Formula, Symmetry, System, observed, Theory, Remark, Result
ordered ReS₁.₅Te₀.₅, P3m1, -, -, PBEsol, -, magnetic moment 0.0 μB per atom
TiPt3Si4, Pm, -, -, AM05, doubtful: it includes the strain energy of another functional's geometry, enthalpy of formation -0.7 eV per atom
ordered Mo₀.₅W₀.₅S₂, P6̄m2, (0001) plane strained biaxially by +0.5%, "unstrained Mo0.5W0.5S2 (alloy, P63/mmc): band gap = 1.4 eV (photoluminescence at ambient conditions)", LDA, -, theoretical energy gap 0.7 eV
ordered K₀.₅Li₀.₅NbO₃, R3, "(0001) in-plane biaxial strain of -3%, no out-of-plane cell relaxation", -, PBE, doubtful, CBM effective mass 2.51 m₀
MoOSe, P213, -, -, PBEsol, -, lowest zone-center optical phonon frequency (negative if imaginary) 89.40 cm^-1
Y₄AgHg₂In, R3̄m, -, -, PET-OMat-S (machine-learned potential), -, shear modulus (VRH average) 21.01 GPa; VRH Young's modulus 56.32 GPa; elastic stiffness constant C11 95.28 GPa; elastic stiffness constant C12 46.36 GPa; elastic stiffness constant C13 36.35 GPa; elastic stiffness constant C33 100.8 GPa
zincblende GaSb, -, +3% axial strain in the [111] direction, -, PBEsol, -, atomic volume 29 Å³ per atom
Ta3VSe10, Amm2, -, -, r2SCAN, doubtful, CBM effective mass 1.74 m₀
ordered Mg₀.₆Zn₀.₄O, R3̄m, -1.5% axial strain in the [0001] direction, -, rigid-ion Morse (force field), -, E_strain 1.861 meV per atom; tension-positive uniaxial stress -4.171 GPa
MgI₂, P6₃/mmc, -, -, PBEsol, -, elastic stiffness constant C11 23.50 GPa; elastic stiffness constant C12 23.28 GPa; elastic stiffness constant C13 10.64 GPa; elastic stiffness constant C33 80.99 GPa; elastic stiffness constant C44 11.20 GPa
B₂AlSb₃, Imm2, -, -, r2SCAN, -, isotropic aggregate V_P 5.507 km s⁻¹; transverse acoustic velocity v_T in polycrystalline form 3.345 km s⁻¹; Debye temperature from elastic constants 394.8 K
MgAl, R-3m, +1% uniaxial strain along [1-100], -, PBE+D3(BJ), -, average DOS within approximately ±0.2 eV of the Fermi level 0.411 states/eV per atom; mean carrier speed at the Fermi energy 11.79 10⁵ m/s
VNbO₄, Cmmm, at a pressure of 8 GPa, -, PBEsol, -, average DOS within approximately ±0.2 eV of the Fermi level 0.545 states/eV per atom; spin polarization near the Fermi level 81.50 %; largest local magnetic moment (spin contribution) 1.429 μB
TiW₂NbSi₄, Pmm2, +2.4% axial strain in the [100] direction, -, PBE, -, longest Si–neighbour distance in the first coordination sphere 3.089 Å; avg. transverse strain ε_T -0.744 %
CaZn₃O₄, Amm2, (010) plane strained biaxially by -1%, -, PBEsol, -, CBM effective mass 0.23 m₀
FePO4, Cmcm, -1% biaxial strain in the (001) plane, -, PBE, "doubtful: the average over energy may be far from the value at the Fermi level itself, and can even change the other way", average DOS within approximately ±0.4 eV of the Fermi level 0.232 states/eV per atom; spin polarization near the Fermi level -18.04 %
FeCoNi, Amm2, (001) plane strained biaxially by -3%, -, PBEsol, -, longest Ni–neighbour distance in the first coordination sphere 2.568 Å; (001) out-of-plane strain 3.000 %
ordered Zr₀.₂₅Hf₀.₇₅O₂, Pmm2, -, -, PBEsol, -, atomic volume 21 Å³ per atom
WMoO4, Cm, at 4.5 GPa, -, PBE+D3(BJ), -, atomic volume 11 Å³ per atom
Ta₂NbC₃, P3m1, lattice fixed to that of Ta₂NbN₃, -, PBEsol, -, theoretical energy gap 0.0 eV
Ga₆PAs₅, P3m1, -, -, r2SCAN, -, hole effective mass m_h* harmonically averaged over directions 0.164 m₀
Fe₃PtB₂, Fmm2, lattice fixed to that of Fe₃NiB₂, -, PBEsol, -, average distance from each atom to its closest neighbor 2.106 Å; average distance from the Pt site to its 15 nearest neighbors 2.462 Å
BaFe2SnO6, P4/mmm, -, -, PET-OMat-S (machine-learned potential), -, lowest zone-center optical phonon frequency (negative if imaginary) -145.2 cm^-1
Lu₂Pb₂O₇, C2/m, -, -, r2SCAN+rVV10, without LO-TO splitting, highest phonon wavenumber at q = 0 (without LO–TO splitting) 813 cm^-1